crystal  symmetry  system  functional  atomic volume [Å³ per atom]  lab value
AlBN2  Pmm2  at 4.5 GPa  r²SCAN+rVV10  9.8  -
wurtzite ZnSe  No. 186  -  PBE+D3(BJ)  22.6  volume = 22.39 Å³/atom (diffraction)
monoclinic ordered MoS₁.₅Se₀.₅  No. 11  -  r²SCAN+D3(BJ)  18.6  -
tetragonal Os₂YSi₂  No. 139  -  DFT-PBE  16.9  -
monoclinic ordered CoNiGe₀.₅Si₁.₅  No. 6  -  DFT-PBE  12.4  -
tetragonal IrRuSi₄  No. 123  +1% biaxial strain in the (110) plane  DFT-PBE  15.5  -
In2Al5BN8  P3m1  at 4.5 GPa  DFT-PBE  11.1  -
orthorhombic MnOTe  No. 44  -2% biaxial strain in the (001) plane  DFT-PBEsol  18.4  -
rhombohedral AlTlSSe  No. 160  +2.25% biaxial strain in the (0001) plane  DFT-PBEsol  22.4  -
tetragonal VNiLa₂O₆  No. 123  -  PET-OMat-S (machine-learned potential)  12.1  -
rhombohedral AlTiO₃  No. 161  +1% uniaxial strain along [1-100]  DFT-PBEsol  9.5  -
GdPtBi  F-43m  -  DFT-r2SCAN  25.6  -
wurtzite MgTe  P63mc  -3% biaxial strain in the (0001) plane  DFT-PBEsol  32.3  unstrained MgTe (P63mc): volume = 32.42 Å³/atom (diffraction)
orthorhombic W₃NbSe₈  No. 44  +2% biaxial strain in the (010) plane  GFN1-xTB (tight binding)  19.1  -
monoclinic Al₂Cd₂InScO₈  No. 6  -  DFT-PBE  12.4  -
hexagonal Al₂LaB  No. 180  -1% uniaxial strain along [11-20]  DFT-PBE  18.7  -
cubic ZnCuH₃  No. 221  at 6 GPa  PET-OMat-S (machine-learned potential)  8.1  -
monoclinic NiPdPt₂Si₄  No. 6  -  DFT-PBE  14.5  -
Si11C  Pm  -1% biaxial strain in the (001) plane  DFT-r2SCAN  18.0  -
orthorhombic ordered Ta₀.₂₅Nb₀.₇₅O₂  No. 65  -  DFT-PBEsol  11.7  -
InGaO3  Cm  -  DFT-PBE  12.5  InGaO3 (P63/mmc): volume = 11.42 Å³/atom (diffraction)
K4ZnAs2  R-3m  -  DFT-PBE  37.5  volume = 36.67 Å³/atom (293 K, diffraction)
orthorhombic AlCa₂Sb  No. 38  -  DFT (LDA)  26.8  -
monoclinic In₂GeSiO₇  No. 8  +3.6% biaxial strain in the (001) plane  DFT-PBEsol  12.9  -
PtNiSi2  Pm  -  DFT-PBEsol  13.4  -
Pb3Se2Te  P-3m1  +1.5% biaxial strain in the (0001) plane  PW91  32.1  -
orthorhombic Hf₃GeO₈  No. 25  at 3 GPa  PET-OMAD-S+D3(BJ) (machine-learned potential)  10.4  -
rhombohedral In₃Au₂Sb  No. 160  -1% biaxial strain in the (0001) plane  PET-OMat-S (machine-learned potential)  25.2  -
tetragonal Nb₂MgO₆  No. 136  -  DFT-PBE  11.7  Nb2MgO6 (Pbcn): volume = 11.31 Å³/atom (diffraction)
tetragonal ordered AlAs₀.₅Sb₀.₅  No. 115  -  PBE+D3(BJ)  25.8  -
monoclinic GeSi₂O₆  No. 5  -  CHGNet 0.3.0+D3(BJ) (machine-learned potential)  13.1  -
rhombohedral Ag₂AlBZrO₆  No. 160  -  RPBE  14.3  -